{"compound": "Sn3NbS2Se3", "space_group": "#156", "method": "rVV10", "bulk modulus [GPa]": 34}
{"compound": "Ti3AlCN MAX phase", "space_group": "#164", "method": "HSE06", "remark": "doubtful: it includes the strain energy of another functional's geometry", "ΔEf [eV/atom]": -1.2}
{"compound": "fluorite-type BaF2", "system": "+0.8% biaxial strain in the (110) plane", "method": "HSE06", "calculated electronic band gap [eV]": 8.7, "experimental value": "unstrained BaF2 (Fm-3m): band gap = 10.5 eV"}
{"compound": "YLuO3", "space_group": "Pnma", "system": "+1.5% biaxial strain in the (001) plane", "method": "PBEsol", "calculated Eg^dir [eV]": 4.200}
{"compound": "NaCaClBr2", "space_group": "Cmcm", "method": "r²SCAN", "mean high-frequency relative permittivity": 2.905, "static refractive index n(0) averaged over directions": 1.704}
{"compound": "NaMgAsO4", "space_group": "#82", "method": "r²SCAN", "remark": "doubtful", "directionally averaged hole effective mass (harmonic mean) [m_0]": 5.904}
{"compound": "AuAl", "space_group": "#198", "method": "SevenNet-l3i5 (machine-learned potential)", "ΔEf [eV/atom]": -0.4, "experimental value": "AuAl (phase not stated): formation enthalpy = -18.5 kcal/mol (298 K)"}
{"compound": "Zr2RuSi2", "space_group": "#71", "system": "-0.5% uniaxial strain along [001]", "method": "PBEsol", "volume per atom [Å^3/atom]": 16}
{"compound": "Y3ZnCu2", "space_group": "#123", "method": "HSE12", "volume per atom [Å^3/atom]": 22}
{"compound": "TaS", "space_group": "#187", "method": "r²SCAN", "ΔEf [eV/atom]": -0.8}
{"compound": "Rb2H2S", "space_group": "#15", "system": "on the lattice of K2H2S", "method": "PBEsol", "lowest optical phonon frequency at Γ (imaginary shown as negative) [cm-1]": -29.97, "mean high-frequency relative permittivity": 3.705, "static refractive index n(0) averaged over directions": 1.925}
{"compound": "ordered In0.4Ga0.4Al0.2P", "space_group": "#160", "method": "PBEsol", "bulk modulus [GPa]": 76}
{"compound": "NaAgF6", "space_group": "#148", "system": "+2% uniaxial strain along [1-100]", "method": "M05-2X", "calculated Eg^dir [eV]": 7.276}
{"compound": "Ni2In3", "space_group": "#164", "system": "+1.6% uniaxial strain along [11-20]", "method": "PBEsol", "volume per atom [Å^3/atom]": 17, "experimental value": "unstrained Ni2In3 (P-3m1): volume = 17.65 Å³/atom (diffraction)"}
{"compound": "TaMo2Mn", "space_group": "#71", "method": "r²SCAN", "volume per atom [Å^3/atom]": 15}
{"compound": "CsKAgSb", "space_group": "#11", "system": "-2.4% biaxial strain in the (001) plane", "method": "vdW-DF-cx", "volume per atom [Å^3/atom]": 36}
{"compound": "AgCuAsO4", "space_group": "#82", "method": "HSE06", "remark": "doubtful: it relaxed to a cell whose proportions differ from the given one's by over 8%", "largest single-site spin moment (m_max) [μB]": 0.789}
{"compound": "ordered MgGe0.5Si0.5P2", "space_group": "#82", "method": "PBEsol", "directionally averaged hole effective mass (harmonic mean) [m_0]": 0.335, "polycrystalline shear modulus in the Voigt-Reuss-Hill approximation [GPa]": 30.96, "aggregate Young's modulus Y (VRH) [GPa]": 81.20, "C11 [GPa]": 114.0, "C12 [GPa]": 52.51, "C13 [GPa]": 61.08}
{"compound": "InGe2Sb", "space_group": "#122", "method": "PBEsol", "DOS within ~0.2 eV of EF [states/eV per atom]": 0.055, "polycrystalline shear modulus in the Voigt-Reuss-Hill approximation [GPa]": 25.93, "aggregate Young's modulus Y (VRH) [GPa]": 66.13, "C11 [GPa]": 72.79, "C12 [GPa]": 37.94, "C13 [GPa]": 36.80}
{"compound": "Nd3SiN", "space_group": "Pm-3m", "method": "MACE-MPA-0 (machine-learned potential)", "ΔEf [eV/atom]": -0.8}
{"compound": "AlBiO3", "space_group": "#12", "system": "+1% biaxial strain in the (001) plane", "method": "r²SCAN", "volume per atom [Å^3/atom]": 12}
{"compound": "BiGaO3", "space_group": "R-3", "method": "r2SCAN+D3(BJ)", "remark": "without LO-TO splitting", "highest optical phonon frequency at Γ [cm-1]": 713}
{"compound": "Mg2PbSiBi4", "space_group": "#82", "method": "PBEsol", "DOS within ~0.2 eV of EF [states/eV per atom]": 0.093}
{"compound": "Ba4CoCuAg2N2", "space_group": "#139", "method": "PBEsol", "bulk modulus [GPa]": 58}